Relaxed structures from a DFT study of interstitial W in LiTaO3 (R3c)

They can include metastable forms and reference structures, such as a clean host or a free molecule. Learned potentials proposed many of the starting structures, and made any amorphous part.

A periodic cell (Li16O48Ta16W), relaxed in r2SCAN with forces of up to 0.35 eV/Å left:
81
Lattice="5.1374 -8.8982 0 -5.1374 -8.8982 0 -5.1374 -2.9661 -9.201" pbc="T T T"
Li -5.116 -11.871 -9.184
Ta -7.712 -10.415 -8.761
Ta -2.457 -10.3 -8.562
Ta -5.084 -5.882 -8.524
Ta -5.084 -14.789 -8.41
O -1.598 -15.041 -7.554
O -1.524 -11.659 -7.558
O -4.158 -10.387 -7.584
O -1.869 -8.775 -7.552
O -4.125 -19.46 -7.55
O -4.068 -16.102 -7.483
O -6.764 -15.004 -7.509
O -4.5 -13.208 -7.515
O -6.699 -11.618 -7.545
O -6.977 -8.982 -7.539
O -4.185 -7.307 -7.506
O -4.43 -4.391 -7.526
Li -5.084 -17.733 -6.926
Li -7.606 -13.306 -6.918
Li -2.585 -13.333 -6.922
W -5.157 -8.906 -6.407
Ta -2.385 -16.373 -6.232
Ta 0.009 -11.833 -6.224
Ta -5.116 -11.61 -6.242
Li -7.789 -10.417 -6.175
Ta -2.571 -7.398 -6.194
O -0.971 -13.134 -5.251
O -0.59 -10.287 -5.264
O -3.448 -17.689 -5.236
O -3.116 -14.763 -5.225
O -6.136 -13.075 -5.212
O -3.484 -11.982 -5.227
O -0.868 -7.592 -5.235
O -3.186 -5.852 -5.238
O -3.466 -3.06 -5.24
O -6.167 -10.3 -5.095
O -3.391 -8.754 -5.07
O -5.918 -7.419 -5.054
Li -5.093 -14.768 -4.702
Li 0.086 -14.683 -4.534
Li -2.468 -10.397 -4.543
Li 2.525 -10.305 -4.088
Ta -2.596 -13.349 -3.992
Ta -2.455 -4.383 -3.952
Ta 0.04 -8.836 -3.932
Ta -5.103 -8.902 -3.787
O -4.2 -13.509 -2.953
O 0.952 -13.512 -2.972
O -1.864 -11.797 -2.96
O 0.704 -7.319 -2.975
O -1.522 -5.726 -2.953
O -1.528 -14.584 -2.918
O -4.118 -10.289 -2.902
O 1.028 -10.156 -2.875
O -1.582 -9.109 -2.939
O -1.95 -2.876 -2.863
O -1.645 -17.945 -2.798
O -4.423 -7.355 -2.829
Li -2.495 -7.397 -2.523
Li -2.521 -16.229 -2.341
Li 0.061 -11.828 -2.289
Li -0.019 -2.961 -2.308
Ta 0.044 -14.725 -1.672
Ta -2.487 -10.466 -1.653
Ta 0.058 -5.886 -1.633
Ta 2.567 -10.319 -1.513
O -3.216 -8.88 -0.693
O -0.949 -7.268 -0.714
O 1.711 -6.083 -0.684
O -0.603 -4.38 -0.651
O -0.95 -16.086 -0.636
O -0.57 -13.253 -0.605
O -3.503 -11.724 -0.594
O 1.596 -11.658 -0.567
O -0.901 -10.57 -0.61
O -3.431 -6.043 -0.626
O -0.891 -1.667 -0.58
O 1.915 -8.805 -0.55
Li -2.453 -13.321 -0.009
Li 2.609 -13.265 -0.01
Li -5.122 -8.865 -0.04

A periodic cell (Li38O114Ta38W), relaxed in r2SCAN with forces of up to 0.11 eV/Å left:
191
Lattice="7.706 10.3812 4.6005 12.8434 -1.483 -4.6005 -5.1374 11.8642 -4.6005" pbc="T T T"
Li 7.645 10.426 -8.681
O 6.128 10.568 -7.468
O 8.298 8.961 -7.444
O 8.593 11.682 -7.387
Li 5.149 8.902 -6.888
Li 10.237 8.854 -6.834
Li 7.694 13.377 -6.845
Ta 10.275 5.911 -6.17
Ta 2.574 10.376 -6.185
Ta 10.291 14.813 -6.152
Ta 7.7 10.403 -6.074
O 12.266 2.987 -5.205
O 9.263 4.6 -5.225
O 6.781 5.716 -5.211
O 11.915 5.715 -5.214
O 4.477 7.466 -5.218
O 9.638 7.463 -5.223
O 6.695 9.041 -5.174
O 11.857 9.027 -5.18
O 1.541 9.075 -5.234
O -0.968 10.233 -5.21
O 4.211 10.161 -5.218
O 9.345 10.179 -5.154
O 1.944 11.902 -5.223
O 12.212 11.898 -5.196
O 4.134 13.51 -5.216
O 9.259 13.523 -5.181
O 6.78 14.622 -5.22
O 11.936 14.65 -5.173
O 9.635 16.372 -5.207
O 11.85 17.951 -5.212
O 7.008 11.91 -5.137
Li 10.33 2.95 -4.602
Li 7.715 7.4 -4.614
Li 12.86 7.363 -4.554
Li 2.543 7.453 -4.569
Li 5.084 11.866 -4.569
Li 10.279 11.876 -4.555
Li 7.699 16.314 -4.594
Li 0.068 11.787 -4.492
Li 12.872 16.341 -4.549
Ta 10.287 0.01 -3.886
Ta 7.666 4.396 -3.883
Ta 12.825 4.381 -3.903
Ta -0.036 8.913 -3.886
Ta 5.123 8.884 -3.869
Ta 10.291 8.868 -3.86
Ta 2.521 13.4 -3.912
Ta 7.688 13.372 -3.857
Ta 12.868 13.356 -3.88
Ta 10.267 17.787 -3.874
Ta 15.476 17.829 -3.91
Ta -2.574 13.327 -3.769
O 5.8 1.541 -2.958
O 3.474 3.049 -2.97
O 8.642 -0.207 -2.939
O 10.922 1.534 -2.933
O 8.698 3.113 -2.914
O 13.861 3.14 -2.876
O 6.04 4.215 -2.922
O 11.183 4.231 -2.923
O 3.204 5.965 -2.926
O 8.357 5.951 -2.936
O 13.477 5.973 -2.929
O 6.117 7.539 -2.928
O 0.987 7.584 -2.933
O 11.269 7.551 -2.892
O -1.66 8.69 -2.915
O 3.469 8.693 -2.925
O 8.617 8.661 -2.93
O 13.773 8.692 -2.922
O 0.641 10.429 -2.922
O 5.768 10.424 -2.918
O 10.925 10.417 -2.926
O 16.08 10.426 -2.931
O 3.569 12.037 -2.931
O 8.709 12.038 -2.926
O 13.873 12.021 -2.926
O 0.923 13.116 -2.895
O 11.198 13.133 -2.935
O 16.349 13.149 -2.922
O 6.047 13.174 -2.889
O 3.206 14.89 -2.921
O 8.342 14.908 -2.913
O 13.501 14.868 -2.897
O 1.003 16.465 -2.918
O 6.125 16.499 -2.916
O 11.266 16.471 -2.908
O 16.417 16.489 -2.918
O 3.485 17.603 -2.914
O 8.617 17.617 -2.913
O 13.757 17.582 -2.931
O 10.923 19.332 -2.932
O -1.599 11.949 -2.845
O -1.89 14.85 -2.801
Li 7.711 10.38 -2.482
Li 5.111 5.891 -2.254
Li 10.293 5.899 -2.258
Li 15.388 5.899 -2.289
Li 2.549 10.387 -2.293
Li 12.845 10.376 -2.309
Li 10.279 14.831 -2.315
Li 15.428 14.848 -2.276
Li 5.116 14.857 -2.254
Li 7.659 19.327 -2.255
Li 7.693 1.489 -2.245
Li -0.005 5.886 -2.247
Li 0.029 14.819 -2.247
W 2.526 1.455 -1.825
Ta 0.16 2.885 -1.622
Ta 5.026 2.894 -1.608
Ta 10.258 2.978 -1.571
Ta 7.709 7.328 -1.645
Ta 2.552 7.413 -1.587
Ta 12.871 7.377 -1.597
Ta 17.947 7.4 -1.595
Ta -0.02 11.847 -1.561
Ta 5.072 11.88 -1.62
Ta 10.298 11.877 -1.604
Ta 15.461 11.872 -1.62
Ta 2.584 16.335 -1.568
Ta 7.671 16.347 -1.602
Ta 12.869 16.352 -1.603
O 6.991 8.888 -0.682
O 9.282 10.489 -0.692
O 6.78 11.678 -0.654
O 11.955 11.673 -0.676
O 9.613 13.388 -0.653
O 6.761 2.731 -0.625
O 4.474 4.454 -0.629
O 9.635 4.506 -0.621
O 1.567 6.105 -0.614
O 6.698 6.057 -0.636
O 11.841 6.104 -0.598
O 4.204 7.18 -0.633
O 9.334 7.212 -0.63
O 14.511 7.208 -0.625
O 1.928 8.947 -0.622
O 12.231 8.946 -0.639
O 17.345 8.952 -0.639
O 4.14 10.537 -0.621
O 14.457 10.537 -0.641
O 19.637 10.464 -0.63
O 1.655 11.65 -0.616
O 17.101 11.657 -0.645
O 4.491 13.394 -0.606
O 14.778 13.379 -0.631
O 1.57 14.999 -0.616
O 6.697 15.007 -0.627
O 11.835 14.995 -0.63
O 4.215 16.111 -0.611
O 9.33 16.126 -0.623
O 1.922 17.867 -0.622
O 7.036 17.874 -0.634
O 4.095 19.524 -0.594
O 1.633 20.644 -0.611
O 1.547 0.068 -0.483
O 4.246 1.511 -0.458
O 1.766 2.928 -0.45
Li 7.697 4.424 0.028
Li 5.07 8.852 0.023
Li 10.323 8.887 -0.011
Li 15.455 8.877 0.033
Li 12.849 13.349 -0.016
Li 2.569 13.36 0.009
Li 7.699 13.366 0
Li 5.107 17.859 -0.005
Li 2.612 4.548 0.116
Ta 7.661 10.305 0.466
Ta 12.921 10.383 0.643
Ta 10.264 14.876 0.645
Ta 5.143 5.908 0.717
Ta 10.27 5.994 0.737
Ta 2.56 10.39 0.706
Ta 5.186 14.809 0.739
O 11.207 10.308 1.59
O 8.394 11.761 1.648
O 8.62 14.597 1.635
O 3.494 5.708 1.677
O 5.778 7.45 1.674
O 10.875 7.533 1.667
O 3.579 9.055 1.662
O 8.654 9.105 1.683
O 13.844 9.065 1.67
O 6.118 10.168 1.682
O 6.176 13.502 1.684
O 5.79 16.356 1.692
Li 7.748 7.426 2.34
Li 5.177 11.866 2.308
Ta 10.266 9.107 2.973
Li 7.584 10.316 3.036

A periodic cell (Li16O48Ta16W, charge +1, atomic moments summing to 0.9 μB), relaxed in r2SCAN with forces of up to 0.43 eV/Å left:
81
Lattice="5.1374 -8.8982 0 -5.1374 -8.8982 0 -5.1374 -2.9661 -9.201" pbc="T T T"
Ta -7.728 -10.42 -8.772
Ta -2.454 -10.299 -8.556
Ta -5.08 -5.905 -8.493
Ta -5.084 -14.791 -8.438
O -1.515 -11.651 -7.552
O -6.706 -11.617 -7.555
O -4.167 -10.399 -7.595
O -6.986 -8.958 -7.58
O -4.122 -19.465 -7.544
O -4.102 -16.102 -7.471
O -1.599 -15.059 -7.55
O -6.789 -15.006 -7.52
O -4.509 -13.228 -7.52
O -1.873 -8.774 -7.549
O -4.429 -4.402 -7.506
O -4.202 -7.328 -7.444
Li -5.085 -17.763 -6.928
Li -7.62 -13.29 -6.913
Li -2.571 -13.333 -6.925
W -5.222 -8.93 -6.443
Ta -5.114 -11.666 -6.267
Ta -2.436 -16.365 -6.222
Ta 0.009 -11.834 -6.217
Li -7.774 -10.432 -6.171
Ta -2.473 -7.351 -6.186
O -0.977 -13.133 -5.251
O -0.585 -10.279 -5.259
O -3.443 -17.71 -5.229
O -3.14 -14.762 -5.228
O -6.141 -13.088 -5.232
O -3.49 -11.979 -5.241
O -3.469 -8.76 -5.205
O -0.859 -7.578 -5.222
O -3.17 -5.858 -5.214
O -3.457 -3.055 -5.233
O -6.081 -10.314 -5.095
O -5.948 -7.425 -5.073
Li -5.085 -14.751 -4.676
Li 0.085 -14.677 -4.551
Li -2.48 -10.374 -4.569
Li 2.562 -10.307 -4.077
Ta -2.59 -13.339 -3.983
Ta 0.058 -8.874 -3.893
Ta -2.461 -4.373 -3.935
Ta -5.117 -8.847 -3.774
O -4.195 -13.507 -2.95
O 0.956 -13.5 -2.962
O -1.878 -11.789 -2.962
O 0.704 -7.331 -2.972
O -1.522 -14.585 -2.926
O -4.115 -10.241 -2.918
O 1.047 -10.166 -2.861
O -1.585 -9.104 -2.949
O -4.4 -7.336 -2.851
O -1.515 -5.714 -2.95
O -1.932 -2.867 -2.855
O -1.629 -17.937 -2.791
Li -2.474 -7.382 -2.516
Li -2.529 -16.218 -2.327
Li -5.136 -11.847 -2.305
Li 0.053 -11.822 -2.302
Ta 0.036 -14.713 -1.661
Ta -2.503 -10.46 -1.646
Ta 0.058 -5.888 -1.631
Ta 2.593 -10.34 -1.478
O -3.227 -8.875 -0.7
O -0.961 -7.266 -0.722
O 1.713 -6.096 -0.684
O -0.95 -16.084 -0.643
O -0.591 -13.246 -0.61
O -3.508 -11.721 -0.592
O 1.602 -11.674 -0.551
O -0.9 -10.569 -0.62
O -3.445 -6.038 -0.626
O -0.585 -4.385 -0.636
O -0.88 -1.67 -0.559
O 1.927 -8.823 -0.542
Li -2.475 -13.333 -0.026
Li -5.126 -8.867 -0.026
Li 0.019 -8.891 0
Li -2.507 -4.386 -0.003

A periodic cell (Li38O114Ta38W, charge +1, atomic moments summing to 0.9 μB), relaxed in r2SCAN with forces of up to 0.14 eV/Å left:
191
Lattice="7.706 10.3812 4.6005 12.8434 -1.483 -4.6005 -5.1374 11.8642 -4.6005" pbc="T T T"
Li 7.65 10.422 -8.681
O 8.302 8.964 -7.453
O 6.133 10.572 -7.468
O 8.604 11.692 -7.409
Li 5.146 8.897 -6.884
Li 10.248 8.891 -6.863
Li 7.69 13.376 -6.839
Ta 10.284 5.937 -6.185
Ta 2.568 10.379 -6.178
Ta 10.284 14.826 -6.153
Ta 7.699 10.398 -6.072
O 12.225 2.987 -5.208
O 9.265 4.606 -5.225
O 6.783 5.723 -5.215
O 11.914 5.717 -5.218
O 4.476 7.465 -5.215
O 9.634 7.466 -5.225
O 6.695 9.049 -5.174
O 11.849 9.044 -5.208
O 1.537 9.079 -5.228
O -0.977 10.244 -5.212
O 4.203 10.169 -5.21
O 9.354 10.189 -5.171
O 1.935 11.926 -5.233
O 7.021 11.919 -5.151
O 12.204 11.909 -5.219
O 4.13 13.51 -5.22
O 9.264 13.525 -5.19
O 6.783 14.625 -5.219
O 11.932 14.645 -5.189
O 9.633 16.371 -5.206
O 11.852 17.946 -5.206
Li 10.318 2.952 -4.586
Li 2.544 7.437 -4.565
Li 7.708 7.411 -4.602
Li 12.847 7.383 -4.556
Li 5.114 11.865 -4.568
Li 10.28 11.879 -4.559
Li 7.7 16.317 -4.573
Li 0.04 11.844 -4.528
Li 12.867 16.325 -4.542
Ta 10.276 0.006 -3.88
Ta 7.714 4.41 -3.919
Ta 12.829 4.401 -3.893
Ta -0.026 8.918 -3.889
Ta 5.118 8.887 -3.865
Ta 10.292 8.876 -3.865
Ta 2.564 13.36 -3.877
Ta 7.697 13.37 -3.852
Ta 12.859 13.352 -3.881
Ta 10.27 17.787 -3.866
Ta 15.462 17.826 -3.904
Ta -2.592 13.364 -3.792
O 8.633 -0.209 -2.933
O 5.81 1.55 -2.95
O 10.917 1.534 -2.933
O 3.47 3.022 -2.866
O 8.695 3.118 -2.916
O 13.853 3.135 -2.89
O 6.032 4.233 -2.945
O 11.182 4.23 -2.926
O 3.202 5.955 -2.906
O 8.357 5.954 -2.93
O 13.474 5.971 -2.927
O 6.122 7.549 -2.927
O 0.987 7.59 -2.931
O 11.276 7.558 -2.902
O -1.661 8.701 -2.918
O 3.469 8.684 -2.917
O 8.623 8.669 -2.931
O 13.771 8.69 -2.922
O 0.64 10.44 -2.934
O 5.766 10.429 -2.918
O 10.929 10.417 -2.925
O 16.073 10.433 -2.939
O -1.577 11.994 -2.903
O 3.564 12.026 -2.92
O 8.71 12.035 -2.922
O 13.866 12.02 -2.927
O 0.916 13.138 -2.925
O 11.195 13.13 -2.934
O 6.048 13.169 -2.896
O 16.339 13.156 -2.922
O 3.207 14.88 -2.913
O 8.345 14.904 -2.904
O 13.49 14.864 -2.899
O 1.001 16.469 -2.917
O 6.135 16.498 -2.905
O 11.264 16.466 -2.901
O 16.415 16.49 -2.922
O 3.48 17.588 -2.923
O 8.625 17.61 -2.902
O 13.755 17.574 -2.928
O 10.919 19.334 -2.923
O -1.89 14.881 -2.849
Li 7.713 10.378 -2.454
Li 7.73 1.462 -2.255
Li 0.003 5.898 -2.256
Li 5.116 5.937 -2.26
Li 10.301 5.908 -2.254
Li 15.386 5.914 -2.279
Li 2.545 10.373 -2.275
Li 12.849 10.38 -2.305
Li 0.023 14.83 -2.257
Li 10.277 14.825 -2.288
Li 5.123 14.854 -2.256
Li 15.414 14.855 -2.297
Li 7.666 19.313 -2.264
W 2.471 1.402 -1.848
Ta 0.063 2.911 -1.606
Ta 5.192 2.986 -1.605
Ta 10.268 2.979 -1.567
Ta 7.717 7.333 -1.64
Ta 2.549 7.411 -1.58
Ta 12.865 7.391 -1.585
Ta 17.939 7.401 -1.586
Ta -0.018 11.857 -1.575
Ta 5.1 11.882 -1.598
Ta 10.304 11.872 -1.601
Ta 15.458 11.871 -1.622
Ta 2.574 16.333 -1.565
Ta 7.687 16.34 -1.581
Ta 12.863 16.346 -1.593
O 6.992 8.9 -0.688
O 9.283 10.498 -0.675
O 11.953 11.671 -0.661
O 4.202 1.584 -0.613
O 6.799 2.778 -0.617
O 4.501 4.474 -0.624
O 9.636 4.505 -0.619
O 1.552 6.092 -0.623
O 6.701 6.072 -0.625
O 11.841 6.104 -0.599
O 4.199 7.182 -0.626
O 9.339 7.213 -0.623
O 14.511 7.201 -0.626
O 1.923 8.943 -0.618
O 12.231 8.949 -0.628
O 17.334 8.948 -0.631
O 19.623 10.445 -0.628
O 4.141 10.539 -0.621
O 14.453 10.539 -0.638
O 1.65 11.653 -0.629
O 6.784 11.688 -0.645
O 17.099 11.653 -0.647
O 4.487 13.396 -0.607
O 9.633 13.381 -0.632
O 14.778 13.384 -0.629
O 1.561 14.995 -0.623
O 6.698 15.004 -0.614
O 11.844 14.985 -0.601
O 4.212 16.113 -0.613
O 9.33 16.102 -0.587
O 1.915 17.863 -0.623
O 7.042 17.878 -0.633
O 4.083 19.497 -0.606
O 1.632 20.643 -0.608
O 1.56 0.041 -0.495
O 1.708 2.901 -0.503
Li 5.067 8.859 0.026
Li 10.327 8.886 -0.01
Li 15.442 8.874 0.034
Li 12.871 13.338 -0.032
Li 2.561 13.358 0.012
Li 7.718 13.369 0.012
Li 5.109 17.854 -0.008
Li 2.605 4.528 0.09
Li 7.727 4.459 0.077
Ta 7.657 10.295 0.48
Ta 5.14 5.926 0.73
Ta 10.277 5.973 0.736
Ta 2.555 10.39 0.702
Ta 12.927 10.396 0.656
Ta 5.168 14.827 0.731
Ta 10.285 14.844 0.681
O 11.197 10.286 1.594
O 8.376 11.803 1.639
O 3.488 5.72 1.677
O 5.783 7.457 1.679
O 10.874 7.513 1.675
O 3.579 9.061 1.664
O 8.643 9.098 1.681
O 13.84 9.068 1.677
O 6.116 10.174 1.692
O 6.15 13.509 1.697
O 8.638 14.563 1.662
O 5.788 16.362 1.688
Li 7.738 7.408 2.343
Li 5.144 11.856 2.3
Ta 10.26 9.053 2.965
Li 7.57 10.3 3.048

A periodic cell (Li16O48Ta16W), relaxed in r2SCAN with forces of up to 0.41 eV/Å left:
81
Lattice="5.1374 -8.8982 0 -5.1374 -8.8982 0 -5.1374 -2.9661 -9.201" pbc="T T T"
Li -2.573 -16.313 -9.143
Ta -2.576 -10.379 -8.904
Ta -5.122 -14.809 -8.469
Ta -7.747 -10.378 -8.469
Ta -5.131 -5.964 -8.47
O -1.671 -11.856 -7.668
O -4.308 -10.452 -7.668
O -1.724 -8.861 -7.676
O -4.281 -19.459 -7.528
O -4.111 -16.119 -7.503
O -6.764 -15.057 -7.54
O -1.631 -15.076 -7.504
O -4.45 -13.265 -7.522
O -6.715 -11.679 -7.535
O -7.105 -8.846 -7.509
O -4.126 -7.313 -7.521
O -4.521 -4.414 -7.543
Li -5.036 -17.734 -6.906
Li -2.577 -13.462 -6.914
Li -7.717 -13.344 -6.937
Li -5.24 -8.837 -6.919
W -2.565 -10.37 -6.386
Ta -0.164 -11.853 -6.277
Ta -5.064 -11.742 -6.271
Ta -2.501 -7.569 -6.281
Ta -2.571 -16.317 -6.148
O -6.114 -13.128 -5.252
O -3.563 -3.186 -5.255
O -3.581 -17.647 -5.212
O -3.218 -14.766 -5.22
O -1.027 -13.203 -5.234
O -3.368 -11.973 -5.187
O -5.797 -10.309 -5.235
O -0.79 -10.259 -5.184
O -3.561 -8.903 -5.177
O -6.048 -7.625 -5.213
O -0.896 -7.629 -5.231
O -3.174 -5.956 -5.242
Li -5.167 -14.792 -4.634
Li -5.093 -5.933 -4.636
Li -2.598 -1.525 -4.626
Ta -2.581 -4.457 -4.115
Li -2.567 -10.372 -4.01
Ta -2.569 -13.343 -3.858
Ta -5.142 -8.911 -3.858
Ta -0.012 -8.89 -3.858
O 0.928 -13.573 -2.973
O -4.238 -13.511 -2.962
O 0.976 -10.256 -2.964
O -4.456 -7.371 -2.965
O -1.561 -5.754 -2.97
O -1.954 -2.93 -2.969
O -1.657 -18.021 -2.938
O -1.558 -14.668 -2.939
O -1.929 -11.813 -2.853
O 0.639 -7.349 -2.939
O -4.138 -10.219 -2.844
O -1.647 -9.105 -2.845
Li -2.569 -16.31 -2.527
Li 0.014 -11.892 -2.322
Li -2.562 -7.389 -2.319
Li -0.038 -2.965 -2.318
Ta 0.071 -14.764 -1.657
Ta 2.587 -10.491 -1.662
Ta -0.11 -5.902 -1.659
Ta -2.571 -10.384 -1.475
O 1.849 -8.892 -0.751
O -0.934 -16.202 -0.75
O -0.607 -13.278 -0.653
O 1.642 -6.051 -0.74
O -3.545 -11.734 -0.563
O 1.562 -11.728 -0.63
O -0.917 -10.546 -0.556
O -3.255 -8.859 -0.568
O -1.044 -7.229 -0.643
O -3.478 -6.125 -0.63
O -0.667 -4.392 -0.633
O -0.93 -1.737 -0.643
Li -2.513 -13.337 -0.021
Li -0.032 -8.858 -0.014
Li -0.021 -0.047 -0.035

A periodic cell (Li16O48Ta16W), relaxed in HSE06 with forces of up to 0.46 eV/Å left:
81
Lattice="5.1374 -8.8982 0 -5.1374 -8.8982 0 -5.1374 -2.9661 -9.201" pbc="T T T"
Li -5.107 -11.874 -9.186
Ta -7.712 -10.424 -8.765
Ta -2.454 -10.294 -8.558
Ta -5.09 -5.888 -8.519
Ta -5.077 -14.786 -8.41
O -1.591 -15.048 -7.552
O -4.153 -10.386 -7.574
O -1.872 -8.779 -7.55
O -4.113 -19.473 -7.544
O -4.058 -16.085 -7.483
O -6.749 -15.015 -7.506
O -4.517 -13.208 -7.516
O -6.705 -11.612 -7.539
O -1.523 -11.637 -7.548
O -6.983 -8.992 -7.526
O -4.178 -7.304 -7.498
O -4.455 -4.402 -7.521
Li -5.076 -17.727 -6.933
Li -7.604 -13.314 -6.923
Li -2.598 -13.333 -6.926
W -5.165 -8.913 -6.388
Ta -2.378 -16.383 -6.235
Ta 0.009 -11.83 -6.221
Ta -5.121 -11.596 -6.241
Li -7.795 -10.422 -6.187
Ta -2.564 -7.395 -6.195
O -0.574 -10.288 -5.259
O -3.447 -17.672 -5.229
O -3.103 -14.759 -5.221
O -6.143 -13.063 -5.206
O -0.974 -13.115 -5.245
O -3.502 -11.988 -5.221
O -0.872 -7.597 -5.235
O -3.168 -5.858 -5.236
O -3.475 -3.07 -5.237
O -6.173 -10.29 -5.095
O -3.399 -8.735 -5.078
O -5.915 -7.429 -5.066
Li -5.092 -14.768 -4.728
Li -2.472 -10.396 -4.556
Li 0.089 -14.685 -4.548
Li 2.526 -10.302 -4.094
Ta -2.599 -13.353 -3.994
Ta 0.038 -8.838 -3.927
Ta -2.451 -4.382 -3.95
Ta -5.103 -8.907 -3.809
O 0.962 -13.528 -2.968
O -1.879 -11.795 -2.956
O 0.688 -7.324 -2.967
O -1.529 -14.571 -2.913
O -4.191 -13.519 -2.948
O -4.114 -10.271 -2.904
O 1.034 -10.142 -2.874
O -1.576 -9.11 -2.939
O -1.522 -5.714 -2.945
O -1.959 -2.879 -2.861
O -1.632 -17.955 -2.795
O -4.447 -7.362 -2.828
Li -2.51 -7.397 -2.544
Li -2.519 -16.235 -2.353
Li -5.152 -11.857 -2.319
Li 0.066 -11.833 -2.297
Ta 0.043 -14.726 -1.673
Ta -2.485 -10.472 -1.652
Ta 0.057 -5.888 -1.633
Ta 2.573 -10.315 -1.511
O -3.205 -8.882 -0.69
O -0.951 -7.255 -0.704
O 1.698 -6.094 -0.678
O -0.957 -16.073 -0.631
O -0.553 -13.255 -0.606
O -3.508 -11.709 -0.592
O 1.598 -11.642 -0.564
O -0.909 -10.577 -0.611
O -3.44 -6.06 -0.622
O -0.589 -4.385 -0.646
O -0.897 -1.677 -0.577
O 1.937 -8.809 -0.547
Li -5.126 -8.868 -0.052
Li -2.45 -13.319 -0.017
Li 2.604 -13.271 -0.02

A periodic cell (Li16O48Ta16W), relaxed in DD-RSH-CAM with forces of up to 0.18 eV/Å left:
81
Lattice="5.1374 -8.8982 0 -5.1374 -8.8982 0 -5.1374 -2.9661 -9.201" pbc="T T T"
Li -5.1 -11.877 -9.194
Ta -7.706 -10.421 -8.757
Ta -2.462 -10.288 -8.553
Ta -5.089 -5.9 -8.513
Ta -5.071 -14.783 -8.42
O -1.583 -15.068 -7.552
O -4.143 -10.404 -7.566
O -4.101 -19.49 -7.534
O -4.053 -16.068 -7.484
O -6.734 -15.024 -7.504
O -4.532 -13.21 -7.52
O -6.703 -11.604 -7.53
O -1.514 -11.615 -7.546
O -7.012 -9 -7.51
O -1.883 -8.777 -7.548
O -4.162 -7.287 -7.481
O -4.478 -4.408 -7.516
Li -5.072 -17.722 -6.942
Li -7.601 -13.316 -6.929
Li -2.605 -13.333 -6.933
W -5.173 -8.926 -6.394
Ta -2.378 -16.386 -6.236
Ta 0.009 -11.829 -6.22
Ta -5.127 -11.588 -6.24
Li -7.8 -10.427 -6.184
Ta -2.549 -7.388 -6.197
O -0.559 -10.289 -5.253
O -3.452 -17.658 -5.226
O -3.088 -14.758 -5.22
O -6.151 -13.053 -5.2
O -0.983 -13.098 -5.241
O -3.519 -11.999 -5.212
O -0.872 -7.607 -5.234
O -3.146 -5.859 -5.232
O -3.483 -3.083 -5.238
O -6.18 -10.288 -5.098
O -3.405 -8.707 -5.09
O -5.924 -7.446 -5.069
Li -5.089 -14.768 -4.737
Li 0.089 -14.692 -4.56
Li -2.479 -10.388 -4.568
Li 2.532 -10.297 -4.093
Ta -2.596 -13.351 -3.995
Ta 0.039 -8.845 -3.923
Ta -2.452 -4.377 -3.948
Ta -5.104 -8.909 -3.816
O 0.97 -13.545 -2.967
O -1.9 -11.792 -2.952
O 0.67 -7.329 -2.96
O -1.524 -14.559 -2.914
O -4.178 -13.536 -2.942
O -4.105 -10.254 -2.904
O 1.048 -10.13 -2.876
O -1.568 -9.119 -2.941
O -1.517 -5.699 -2.94
O -1.969 -2.877 -2.863
O -1.624 -17.969 -2.792
O -4.463 -7.364 -2.829
Li -2.515 -7.396 -2.559
Li -2.518 -16.238 -2.362
Li -5.147 -11.855 -2.33
Li 0.067 -11.835 -2.309
Ta 0.041 -14.731 -1.675
Ta -2.488 -10.468 -1.651
Ta 0.056 -5.888 -1.631
Ta 2.582 -10.315 -1.511
O -3.187 -8.88 -0.68
O -0.959 -7.238 -0.694
O 1.687 -6.109 -0.674
O -0.969 -16.058 -0.627
O -0.538 -13.256 -0.609
O -3.514 -11.691 -0.588
O 1.594 -11.627 -0.565
O -0.917 -10.589 -0.614
O -3.454 -6.079 -0.616
O -0.572 -4.387 -0.643
O -0.903 -1.694 -0.572
O 1.959 -8.815 -0.542
Li -5.128 -8.87 -0.064
Li -2.446 -13.316 -0.029
Li 2.598 -13.271 -0.035
